Compound & Symmetry & System & Method & Remark & Result & experiment \\
\hline
Hf3Ti2N5 & I4/mmm & - & PBEsol & - & volume per atom 10.7 Å³ per atom & - \\
Hf$_3$AlCN & P$\bar{3}$m1 & silicon substituting for carbon, 1 of 8 replaced & PBEsol & doubtful: the average over energy may be far from the value at the Fermi level itself, and can even change the other way & density of states within about 0.4 eV of the Fermi energy 0.358 states/eV per atom & - \\
ordered In$_{0.5}$Al$_{0.5}$Te(11$\bar{2}$0) & R3m & 8.1-Å-thick slab & r2SCAN & - & specific surface energy 0.03 J m-2 & - \\
Nb$_2$NiGe$_2$(100) & C2/m & 4.3-Å-thick slab & HSE06 & - & computed VBM–CBM gap 0.00 eV & - \\
RbScCr$_2$O$_8$ & C2/m & neutral lithium interstitial, supercell of 36 atoms & r2SCAN & - & largest displacement of a host atom 0.262 Å & - \\
ScPd$_2$Pb & Fm$\bar{3}$m & - & PBEsol & - & density of states within about 0.2 eV of the Fermi energy 0.482 states/eV per atom; mean Fermi speed 5.382 10⁵ m/s & - \\
BaCF(010) & C2/m & 8.7-Å-thick slab & HSE06 & - & specific surface energy 0.50 J m-2 & - \\
LaRhZn$_{11}$ & P$\bar{1}$ & neutral hydrogen interstitial, pure-element reservoirs, 26-atom supercell & PET-MAD-S 1.6 (machine-learned potential) & - & energy of formation 0.27 eV & - \\
RuCu$_2$O$_5$ & C2/m & neutral copper-on-ruthenium antisite defect, supercell of 32 atoms & OFR2 & - & density of states within about 0.4 eV of the Fermi energy 0.576 states/eV per atom & - \\
A-type La$_2$O$_3$(10$\bar{1}$1) & - & 5.9-Å-thick slab & r2SCAN+D3(BJ)-ATM+SOC & - & ionization potential (IP) 3.15 eV & - \\
MnWN$_2$ & P6$_3$/mmc & antimony substituting for tungsten, 1 of 8 replaced & r2SCAN-L & - & density of states within about 0.4 eV of the Fermi energy 0.431 states/eV per atom; DOS spin polarization near E$_F$ -29.52 %; maximum spin magnetic moment on a single atom 2.456 μ_B & - \\
La2Ni3IrGe4 & Cmm2 & - & r2SCAN+SOC & - & density of states within about 0.4 eV of the Fermi energy 0.636 states/eV per atom & - \\
černýite (Cu$_2$CdSnS$_4$) & - & gold substituting for copper, 1 of 8 replaced & r2SCAN+rVV10 & - & energy of substitution 0.97 eV & - \\
ordered In$_{0.5}$Ga$_{0.5}$S$_{0.25}$Se$_{0.75}$ & Pm & 2D form, 2 ML & PBEsol+D3(BJ) & - & electron effective mass m* 0.18 m_e & - \\
K2NiF4-type Ba$_2$ZrO$_4$ & - & rubidium substituting for barium, 1 of 10 replaced & BLYP & doubtful: it includes the strain energy of another functional's geometry & energy of substitution 4.04 eV & - \\
SrMgAgSn2 & I-4m2 & (100) surface, 11.5 Å film & PBEsol & - & vacuum work function 3.74 eV & - \\
NaAlSe$_2$ & I$\bar{4}$2d & - & B1WC & - & volume per atom 25.6 Å³ per atom & NaAlSe2 (C2/c): volume = 24.88 Å³/atom (diffraction) \\
ordered Ge$_{0.8}$Si$_{0.2}$ & I4$_1$/amd & neutral germanium vacancy defect (next to 4 Ge), 50-site supercell, μ_Si at the Si-rich limit & WC & doubtful: it includes the strain energy of another functional's geometry & energy of formation 2.32 eV & - \\
Ga4Se3S & C2/m & neutral Se vacancy (site 2 of 3), 32-atom cell, from the pure elements & r2SCAN+rVV10 & - & energy of formation 3.28 eV & - \\
In3Al2P4Sb & R3m & (11-20) surface, 6.2 Å film & PET-OMAD-S (machine-learned potential) & - & specific surface energy 0.72 J m-2 & - \\
KGaSe$_2$ & C2/c & - & PBEsol & - & frequency of the lowest Γ-point optical mode (negative values denote imaginary frequencies) 25.05 cm⁻¹ & - \\
GaSi$_2$GeC$_3$N & Pm & - & HSE06 & - & volume per atom 10.9 Å³ per atom & - \\
Ag$_2$ZnGeTe$_4$ & I$\bar{4}$ & arsenic substituting for tellurium, 1 of 16 replaced & HSE06 & - & computed largest spacing between adjacent energy levels near the Fermi level 0.737 eV; computed energy gap between occupied and unoccupied states 0.000 eV & - \\
CuPd$_6$AuSn$_4$ & P$\bar{3}$m1 & - & BEEF-vdW & - & density of states within about 0.4 eV of the Fermi energy 0.367 states/eV per atom & - \\
U$_4$Re$_7$Si$_6$ & Im$\bar{3}$m & zinc substituting for silicon, 1 of 12 replaced & rVV10+SOC & - & density of states within about 0.4 eV of the Fermi energy 0.953 states/eV per atom & - \\
TiAgIn & - & (11$\bar{2}$0)-oriented film, approximately 9 Å thick, with Hg on the outermost Ag sites & PBEsol & - & vacuum work function 4.41 eV & - \\
Cd$_2$CuP$_2$O$_8$(001) & P$\bar{1}$ & 13.0-Å-thick slab & HSE06 & - & specific surface energy 0.34 J m-2 & - \\
Ag$_2$AlBSe$_4$(100) & I$\bar{4}$ & 11.5-Å-thick slab & HSE06 & - & ionization potential (IP) 6.13 eV & - \\
LaAu$_2$ZnAl & - & (100)-oriented film, approximately 8 Å thick, with Ga on the outermost Al sites & r2SCAN & - & vacuum work function 3.72 eV & - \\
RhCo$_5$Ni$_4$ & P1 & - & HSE06 & doubtful: the cell isn't fully relaxed & density of states within about 0.4 eV of the Fermi energy 0.298 states/eV per atom; DOS spin polarization near E$_F$ -28.03 %; maximum spin magnetic moment on a single atom 2.277 μ_B & - \\
LaTiNbO$_6$ & C2 & sulfur substituting for oxygen (site 2 of 6), 1 of 24 replaced & HSE06 & doubtful: the cells may differ in a second way, such as a distortion that only some of them made, so their differences needn't come from the stated change & average of the 2 shortest interatomic distances from the doping site 2.368 Å; atomic volume change ΔΩ/Ω$_0$ 3.114 % & - \\
KTlCdSnTe$_4$(010) & I222 & 16.8-Å-thick slab & HSE06 & - & EA 4.05 eV & - \\